compound & space group & case & functional & ΔHf [eV/atom] & experimental value \\
\hline
bismuth tungstate & Aea2 & - & HSE06 & -1.65 & Bi2WO6 (Pca21): formation enthalpy -1441 kJ/mol (oxide-melt solution calorimetry) \\
NaPd3B & P6/mmm & - & r2SCAN & -0.34 & - \\
Rh3Zn2Si & Cmmm & - & r2SCAN & -0.69 & - \\
CdAlSbTe & R3m & spin-unpolarized & r²SCAN+rVV10 & -0.36 & - \\
Y3Zr2N4 & P-3m1 & - & r²SCAN+D4 & -1.79 & - \\
NbWO5 & P-1 & - & r²SCAN+U & -2.52 & - \\
Rb2MgH4 & Pnma & - & r2SCAN & -0.30 & - \\
U2Pt2In & P4_2/mnm & spin-unpolarized & r2SCAN & -0.56 & - \\
ilmenite-type TiSnO3 & - & - & r2SCAN & -2.55 & - \\
Ca16NiSi7O32 & Cm & - & r2SCAN & -3.18 & - \\
Nd63W & Fm-3m & - & r2SCAN & 0.06 & - \\
AgIn3P2Se2 & P-4m2 & - & r²SCAN+rVV10 & -0.42 & - \\
Bi2SbTe3 & P-3m1 & - & rev-vdW-DF2 & -0.18 & - \\
LaIn7Ga24O48 & Cm & - & B3LYP & -1.90 & - \\
Zn2InGaO5 & P6_3/mmc & - & HSE06 & -1.69 & - \\
Ti3Ge & I-4 & - & r2SCAN & -0.49 & - \\